How well do first-principles methods describe C3H10N2O3 (P21/c)?

Volume: calculated: r2SCAN+rVV10 7.42 Å³/atom | measured: 7.91 Å³/atom (293 K, diffraction)